Calculated properties

We ran PBE on LaNdCuO4 (I4mm) (-1.6% uniaxial strain along [110]) and found that its largest single-site spin moment (m_max) is 2.668 μB and its uniaxial stress σ (positive in tension) is -4.290 GPa. We ran PW91 on BaFe₂ZrO₆ (P4/mmm, tetragonal) (remark: doubtful) and found that its largest single-site spin moment (m_max) is 2.355 μB. We ran PBE on MnZnTi₂O₆ (R3, rhombohedral) and found that its largest single-site spin moment (m_max) is 4.328 μB. When Na₄Ni₃ZnF₁₂ (Im3̄m, cubic) is calculated with PBE+U, the largest single-site spin moment (m_max) is 1.840 μB. When Na3Fe2F7 (I4/mmm) is calculated with r2SCAN, the largest single-site spin moment (m_max) is 3.650 μB. Measurements on unstrained Cr2F5 (C2/c) find an ordered moment of 3.59 μB (for Cr, 2 K, neutron powder diffraction). We ran revPBE on Cr₂F₅ (C2/c, monoclinic) (-2.25% uniaxial strain along [010]) and found that its largest single-site spin moment (m_max) is 3.720 μB, its energy relative to the unstrained structure is 3.140 meV/atom and its uniaxial stress σ (positive in tension) is -3.178 GPa. When Re₂O₄Cl₅ (P1, triclinic) (+1.5% biaxial strain in the (001) plane, other dimensions held) is calculated with r²SCAN+rVV10, the largest single-site spin moment (m_max) is 0.783 μB, the energy relative to the unstrained structure is 0.263 meV/atom and the half-trace of the in-plane stress tensor (compression negative) is 0.364 GPa. When KCuNiO2 (Cmcm) is calculated with PBE+U, the largest single-site spin moment (m_max) is 1.280 μB. When VWO₅ (Pmn2₁, orthorhombic) (+1.2% biaxial strain in the (001) plane) is calculated with LAK, the largest single-site spin moment (m_max) is 0.957 μB. We ran r2SCAN on CsRbCo2F8 (P4/nmm) and found that its largest single-site spin moment (m_max) is 3.190 μB. When unstrained NiF2 (tetragonal, P42/mnm) is measured, the ordered moment is 2 μB (for Ni, 23 K). We ran LAK on rutile NiF2 (P42/mnm) (+2.4% biaxial strain in the (001) plane, other dimensions held) and found that its largest single-site spin moment (m_max) is 1.765 μB. We ran r2SCAN on BaEu₃O₄ (Pm3̄m, cubic) and found that its largest single-site spin moment (m_max) is 6.708 μB. We ran PBE+U on Gd₂Ir₅B₄ (Pbam, orthorhombic) and found that its largest single-site spin moment (m_max) is 6.880 μB. When MnAl₂Te₄ (Fmm2, orthorhombic) (-2.4% biaxial strain in the (001) plane, other dimensions held) is calculated with PBE, the largest single-site spin moment (m_max) is 4.549 μB. When Ni₂TlGaO₅ (Cmcm, orthorhombic) is calculated with r2SCAN, the largest single-site spin moment (m_max) is 1.690 μB. When Ag₂GaVTe₄ (I4̄, tetragonal) (+3% uniaxial strain along [001], other dimensions held) is calculated with LDA, the largest single-site spin moment (m_max) is 1.808 μB, the energy relative to the unstrained structure is 5.260 meV/atom and the uniaxial stress σ (positive in tension) is 1.970 GPa.